Computed values

Formula & Symmetry & Case & Theory & Volume [Å³ per atom] & experiment \\
\hline
FeTa2S6 & P-1 & no spin & r2SCAN+rVV10 & 19.0 & - \\
Sr3Al5P & Pmmn, No. 59 & - & DFT (r2SCAN) & 25.4 & - \\
SrYO2 & P2_1/m, No. 11 & - & DFT (r2SCAN) & 18.8 & - \\
MnInO3 & P63cm & - & r2SCAN+U & 11.6 & - \\
rutile-type zirconia & P4_2/mnm, No. 136 & ISPIN = 1 & DFT (r2SCAN) & 12.9 & ZrO2 (P21/c): volume 11.74 Å³/atom (diffraction) \\
GeMoO4 & Pc, No. 7 & - & DFT (r2SCAN) & 10.2 & - \\
YTa3N6 & P2_1/m, No. 11 & - & DFT (r2SCAN) & 13.1 & - \\
CsPbBi & C222_1, No. 20 & - & DFT (r2SCAN) & 44.2 & - \\
LiSc2S3 & P-3m1 & - & DFT (r2SCAN) & 17.8 & - \\
MoZn3 & Pm-3m & - & DFT (r2SCAN) & 14.0 & - \\
Ti3OsIr & I4mm, No. 107 & ISPIN = 1 & DFT (r2SCAN) & 15.0 & - \\
Sr2FeTi2N5 & Immm, No. 71 & - & DFT (r2SCAN) & 13.2 & - \\
Zn2Sc2S5 & C2/c, No. 15 & - & r2SCAN+rVV10 & 20.2 & - \\
ScAlTiO5 & Cm, No. 8 & - & DFT (r2SCAN) & 10.8 & - \\
Pb7SnTe8 & Fm-3m, No. 225 & - & r2SCAN+rVV10 & 33.9 & - \\
Ni2IrO5 & P-1 & - & hybrid DFT (HSE06) & 9.8 & - \\
K2ReCl2F4 & Pnma, No. 62 & - & DFT (r2SCAN) & 21.6 & - \\
Sr4CoFeN4 & P2_1/m, No. 11 & - & DFT (r2SCAN) & 18.5 & - \\
BaZnGe & P63/mmc & - & DFT (r2SCAN) & 27.6 & volume 27.68 Å³/atom (diffraction) \\
Mo7Si3 & P2/m, No. 10 & ISPIN = 1 & DFT (r2SCAN) & 14.6 & - \\
TbTiTaN4 & P2_1/c, No. 14 & - & DFT (r2SCAN) & 11.5 & - \\
Sr2LaCoO5 & Ccce & - & r2SCAN+U & 15.0 & - \\
Au2TaTe4 & I-42m & - & r2SCAN+rVV10 & 31.0 & - \\
Y3CuO5 & R-3 & - & DFT (r2SCAN) & 17.4 & - \\